ordered GaAs₀.₇₅P₀.₂₅ (#8) by DFT-PBEsol -> Voigt–Reuss–Hill shear modulus 44.63 GPa, E_Hill 111.1 GPa, highest Γ-point phonon frequency of the simulation cell 341.8 1/cm, alloy formation enthalpy from the P63mc parent compounds GaAs and GaP 6.605 meV per atom, Poisson's ratio ν_H in the Hill approximation 0.245, theoretical Vickers hardness (H_v, empirical model) 6.739 GPa
Sc₂Te (#139), +1.5% biaxial strain in the (001) plane by DFT (LDA) -> cell volume per atom 21.6 Å³/atom
ordered GaP₀.₄As₀.₆ (#119) by DFT-PBEsol -> formation energy from the elements -0.34 eV/atom
Ca₃Be₂Cu₂As₄ (#164) by hybrid DFT (HSE06) (remark: without LO-TO splitting) -> top zone-centre optical mode 490 1/cm
BaPdAu₂ (#166) by BEEF-vdW -> formation energy from the elements -0.56 eV/atom
ZnTa₂N₄ (#227) by r2SCAN+D3(BJ)-ATM -> electron effective mass m* 0.22 m_0
Na₂HOBr (#11) by r2SCAN+D4 -> electron effective mass m* 0.38 m_0
ordered Cd₀.₂Zn₀.₈S₀.₆Se₀.₄ (#160) by DFT (LDA) -> cell volume per atom 21.0 Å³/atom
AgGaTe₂ (silver gallium ditelluride) (#122), +1.5% biaxial strain in the (110) plane by PET-OMat-S (machine-learned potential) -> cell volume per atom 32.3 Å³/atom [experiment: unstrained AgGaTe2 (I-42d): volume = 29.51 Å³/atom (diffraction)]
BaSr2Ga4O9 (R32), on the lattice of BaSr2In4O9 by DFT-PBEsol (remark: without LO-TO splitting) -> top zone-centre optical mode 493 1/cm
Zr4Ta4Al3Ga (Amm2) by HSE12+SOC -> theoretical bandgap energy 0.00 eV
AlSiCN (#156) by DFT-PBEsol -> theoretical E_g^dir 4.104 eV
Hf₃SnSe₈ (#3) by TPSS -> theoretical bandgap energy 0.00 eV
Ga₃PAs₂ (#25) by DFT-PBEsol -> wavenumber of the lowest-lying optical phonon at the Brillouin zone centre (negative if imaginary) 58.81 1/cm, average κ_L at 300 K 29.20 W/m-K, average lattice thermal conductivity of the isotopically pure crystal at 300 K 29.68 W/m-K
Pt₂FePd₅ (#139) by mBEEF -> formation energy from the elements -0.14 eV/atom
ordered Sc₀.₂₅Ga₀.₂₅Al₀.₅N (#25), +2% biaxial strain in the (001) plane, other dimensions held by WC -> theoretical bandgap energy 2.58 eV
Cs5AgCl4 (I4/mmm), +0.8% uniaxial strain along [001] by DFT-PBEsol -> wavenumber of the lowest-lying optical phonon at the Brillouin zone centre (negative if imaginary) 15.98 1/cm
ZnCd2O3 (Cc) by DFT (r2SCAN) (remark: doubtful: the gap is so narrow that the bands may be inverted) -> hole conductivity effective mass (directional harmonic mean) 0.170 m_0
CuZn2AlTe4 (I-42m) by r2SCAN+D4 -> formation energy from the elements -0.48 eV/atom
BeTe (P42/mnm), -1% uniaxial strain along [110] by DFT-PBEsol -> wavenumber of the lowest-lying optical phonon at the Brillouin zone centre (negative if imaginary) 19.74 1/cm, ε_∞ (isotropic average) 7.154, direction-averaged n(0) 2.675 [experiment: unstrained BeTe (F-43m): refractive index = 2.65 (at 589 nm); unstrained BeTe (zinc blende, F-43m): electronic permittivity = 7 (298 K, infrared reflection)]
La₄S₂TeSeH₄ (#12), +2.4% biaxial strain in the (001) plane by hybrid DFT (HSE06) -> theoretical E_g^dir 2.896 eV
SnPbTi2O6 (I4mm) by r2SCAN+rVV10 (remark: doubtful: it includes the strain energy of another functional's geometry) -> formation energy from the elements -2.60 eV/atom
D022 vanadium trialuminide (#139), +6.75% shear strain between [100] and [001] by r2SCAN+rVV10 -> density of states N(E) averaged over approximately E_F ± 0.2 eV 0.216 states/eV per atom, average Fermi velocity 2.044 10⁵ m/s
Ge2N2O (Cmc21) by DFT (LDA) -> cell volume per atom 13.7 Å³/atom [experiment: volume = 13.68 Å³/atom (diffraction)]
L10 iron platinum by vdW-DF-cx -> wavenumber of the lowest-lying optical phonon at the Brillouin zone centre (negative if imaginary) 163.3 1/cm
PtS (platinous sulfide) (#84), +1.5% biaxial strain in the (001) plane by DFT (LDA) -> energy difference ΔE with respect to the unstrained lattice 5.761 meV per atom, mean in-plane stress (negative in compression) 3.627 GPa
Rb2NaP (P63/mmc), -0.75% biaxial strain in the (0001) plane by PET-OMAD-S (machine-learned potential) -> wavenumber of the lowest-lying optical phonon at the Brillouin zone centre (negative if imaginary) 49.52 1/cm
Ti3Nb3Ir2 (R32) by DFT-PBEsol -> electron-phonon resistivity at 300 K 29.3 μΩ-cm
NaScAg₂Cl₆ (#146), -0.75% biaxial strain in the (0001) plane by DFT (LDA) -> energy difference ΔE with respect to the unstrained lattice 0.332 meV per atom, mean in-plane stress (negative in compression) -0.317 GPa
Ca₂AgGa (#225) by DFT (r2SCAN) -> theoretical density 4.338 g/cm^3, average distance from each atom to its closest neighbor 3.176 angstrom, lattice parameter along the a axis 7.335 angstrom, ⟨d_NN⟩ (Ga site, 8-fold coordination) 3.176 angstrom
ReAlSn (P4/nmm) by vdW-DF3-opt1 (remark: doubtful: it includes the strain energy of another functional's geometry) -> formation energy from the elements 0.03 eV/atom
Mg2NbN3 (C2/c) by DD-r2SCANH -> theoretical bandgap energy 2.79 eV